Simulation summary

Formula & Space group & System & measured & Functional & Remark & Result \\
\hline
Li2CaTiO4 & I-42m & - & - & DFT-r2SCAN & - & crystal density 3.101 g/cm³; average distance from each atom to its closest neighbor 1.926 angstrom; lattice parameter a 5.171 angstrom; c 6.642 angstrom; mean Ca-site bond distance (CN = 8) 2.565 angstrom \\
Cd2 Hg1 S1 Se2 & Cm & - & - & vdW-DF-C09 & - & ΔH_f -0.48 eV/atom \\
Ag2 Mg1 Si1 Te4 & I-4 & - & - & HISS & - & computed lowest direct bandgap 2.238 eV; reciprocal of the direction-averaged inverse hole effective mass 0.433 mₑ; Hill-averaged shear modulus G_H 15.43 GPa; aggregate Young's modulus Y (VRH) 41.35 GPa; second-order elastic constant C11 56.60 GPa; second-order elastic constant C12 34.71 GPa \\
Al2 In3 Sb5 & R3m & - & - & DD-r²SCANH & - & computed lowest direct bandgap 0.910 eV \\
O3 Ru1 Sb1 & R3c & - & - & vdW-DF-cx & - & ΔH_f -1.07 eV/atom \\
As3 Ga3 In1 P1 & Pmm2 & - & - & DFT (LDA) & - & volume 22.7 Å³/atom \\
CaO (calcia) & P63/mmc & - & CaO (Fm-3m): smallest direct gap 7.08 eV (assigned to Γ though others put the least direct gap at X, at an unstated temperature) & DFT-HSE06 & - & computed lowest direct bandgap 5.080 eV \\
As1 Bi3 In4 & R3m & - & - & optPBE-vdW & - & ΔH_f -0.01 eV/atom \\
Be5 Mg1 S2 Te4 & P3m1 & +3% [0001] uniaxial strain & - & DFT-HSE06 & - & computed lowest direct bandgap 1.553 eV; strain energy 7.651 meV per atom; uniaxial stress (tension positive) 3.835 GPa \\
PbO2 (lead(IV) oxide) & C2/m & P = 6 GPa & - & SevenNet-0 (machine-learned potential) & - & softest optical mode frequency at q = 0 (negative if unstable) 69.98 cm-1 \\
Mo1 Nb1 S3 Se1 & P3m1 & -1.5% [11-20] uniaxial strain & - & rVV10 & - & volume 19.8 Å³/atom \\
Sc3HfZr2Ni6 & C2/m & - & - & DFT-PBEsol & doubtful: the cells may differ in a second way, such as a distortion that only some of them made, so their differences needn't come from the stated change & electronic DOS in a window of about ±0.4 eV centered on the Fermi energy 0.887 states/eV per atom; highest phonon frequency at q = 0 for the cell used in the calculation 240.1 cm-1 \\
Sr2CdB2O6 & C2/m & - & - & SCAN & doubtful: it includes the strain energy of another functional's geometry & ΔH_f -2.77 eV/atom \\
In1 Ti2 W1 & P4/mmm & +1% [110] uniaxial strain & - & DFT-HSE06 & - & softest optical mode frequency at q = 0 (negative if unstable) 118.2 cm-1 \\
CuGaO2 (copper(I) gallium oxide) & I-42d & - & - & mBEEF & - & ΔH_f -1.36 eV/atom \\
Ba2 Mn1 O3 & Immm & - & - & DFT-r2SCAN & - & ΔH_f -2.55 eV/atom \\
Al3 Ca3 Cu1 Si2 & P-62m & - & - & OFR2 & - & electronic DOS in a window of about ±0.2 eV centered on the Fermi energy 0.233 states/eV per atom \\
Hf2 N1 Nb1 & Cmmm & - & - & MACE-MPA-0 (machine-learned potential) & without LO-TO splitting & highest optical phonon frequency at Γ 466 cm-1 \\
Pt3 Tl1 & Pm-3m & - & - & DFT (LDA) & - & volume 16.1 Å³/atom \\
rock-salt MgSe & Fm-3m & -2.25% uniaxial strain along [111] & - & PET-MAD-S 1.6 (machine-learned potential) & - & orientation-averaged phonon thermal conductivity at 300 K 11.03 W/(m K); phonon thermal conductivity perpendicular to the c-axis at 300 K 10.59 W/(m K); κ_L,c(300 K) 11.91 W/(m K); mean phonon thermal conductivity κ_ph at 300 K, excluding phonon-isotope scattering 11.37 W/(m K) \\
AgCuHgSiSe4 & I-4 & - & - & BEEF-vdW & - & volume 25.6 Å³/atom \\
Ga4 S2 Se1 Te1 & R3m & - & - & rVV10 & - & softest optical mode frequency at q = 0 (negative if unstable) 18.91 cm-1 \\
B6 Mo2 Y1 & P6/mmm & - & - & DFT-PBEsol & - & ΔH_f -0.47 eV/atom \\
Al2 As2 In1 P1 & Pm & - & - & DFT-PBEsol & - & reciprocal of the direction-averaged inverse hole effective mass 0.237 mₑ; Hill-averaged shear modulus G_H 36.78 GPa; aggregate Young's modulus Y (VRH) 94.00 GPa; Poisson's ratio ν_H in the Hill approximation 0.278; Vickers hardness predicted by an empirical model 5.554 GPa \\